Cd-doped GaSe (10^16.2 cm⁻³) grown at 750 °C with an anion share of 0.9 | HSE06 defect energies in mass action | log10 of the p-type carrier density in 1/cm³ 15.32 | supersaturation of the dopant -0.252 eV
cubic LaRh (No. 225), (210) slab | PBE (remark: perhaps lowered by a distortion) | specific surface energy 0.79 J/m2
rhombohedral RaUO₄ (No. 166), (10-11) slab | r²SCAN+rVV10 | specific surface energy 0.78 J/m2
Ge: the Ge(001) surface with 3 P and 3 H added, structure b61fd8 | Our DFT code (PBEsol) | energy change from the start 0.67 eV
tetragonal Ni₂Be (No. 139) | PBE | atomic volume 9.5 Å^3/atom
orthorhombic Tl₂Zn₃S₄ (No. 72) | r²SCAN | density 5.89 g/cc | formation energy ΔEcp relative to the most competing phases 67 meV/atom | cohesive energy 3.00 eV/atom
500 °C-annealed MoS₂ with a WS₂ content of 10% and tantalum doping of 10^20.6 cm⁻³ (growth conditions: 800 °C, anion share 0.7, 10^−2 bar hydrogen) | VASP (PBEsol with hybrid band edges) (remark: hydrogen from H2 or its compound with the anion, whichever gives it the lower chemical potential; in holes, at the solubility limit) | log10 of the doping limit per cubic centimeter 19.85
SiO2: α-quartz with 3 C added, structure 59b8ef | Our DFT code (PBEsol) | energy change from the start -6.45 eV
tetragonal LaThPa₈ (No. 129) | r²SCAN (remark: the magnetic order is undecided) | highest magnetic moment on any atom 0.10 μ_B | volume magnetization μ0M 0.01 T | Fermi-level spin polarization magnitude 0.0 % | energy by which FM order is favored over the best competing order 3 meV per magnetic atom
orthorhombic Ni₅Al₃Si₇ (No. 65) | r²SCAN | density 4.76 g/cc | formation energy ΔEcp relative to the most competing phases 38 meV/atom | cohesive energy 4.90 eV/atom | Fermi-level density of states 0.15 per eV per atom
cubic ScPt₂In (No. 225) | r²SCAN | enthalpy of formation -1.01 eV/atom
rhombohedral Sr₂BN₂Br (No. 166) | r²SCAN | enthalpy of formation -1.61 eV/atom
alpha-ZrNCl (Pmmn) | HSE06+D3 | atomic volume 18.9 Å^3/atom; vs lab value: ZrNCl (R-3m): volume 17.29 Å³/atom (diffraction)
3-fold coordinated VO with a neighboring La atom in HfO₂ for Δμ(O) = −4.4 eV | HSE06 | thermal ionisation energy of the first trapped electron 2.00 eV | first-electron relaxation energy 1.06 eV | Eb 1.04 eV
Sr3BN3 (P63/m) | r²SCAN | enthalpy of formation -0.98 eV/atom
Si: silicon with 2 O and 2 P added, and 2 Si removed, in charge state +1, structure d8a6bb | Our DFT code (PBEsol) | energy change from the start -2.22 eV
triclinic NiSe₂ (No. 2) | r²SCAN+rVV10 | atomic volume 19.0 Å^3/atom; vs lab value: NiSe2 (Pa-3): volume 17.67 Å³/atom (diffraction)
AlSb (F-43m) | HSE06 | computed direct gap Eg^dir 2.31 eV; vs lab value: smallest direct gap 2.3 eV (300 K)
rhombohedral LiSbF₆ (No. 148) | r²SCAN | enthalpy of formation -2.74 eV/atom
tetragonal LaIrGaSnSi (No. 129), (100) slab | r²SCAN | specific surface energy 0.96 J/m2
LaPrMg4 (F-43m) | r²SCAN | density 3.75 g/cc | formation energy ΔEcp relative to the most competing phases 2 meV/atom | Fermi-level density of states 0.81 per eV per atom
TlSn2As2 (R-3m), (0001) surface | r²SCAN+rVV10 | workfunction 3.68 eV
orthorhombic Hf₂N₂ICl (No. 59) | r²SCAN+D4 | net magnetic moment μ 0.00 Bohr magnetons per atom
Ta-doped WS₂ (10^17 cm⁻³) grown at 900 °C with an anion share of 0 | HSE06 defect energies in mass action | log10 of the p-type carrier density in 1/cm³ 16.30 | supersaturation of the dopant -1.65 eV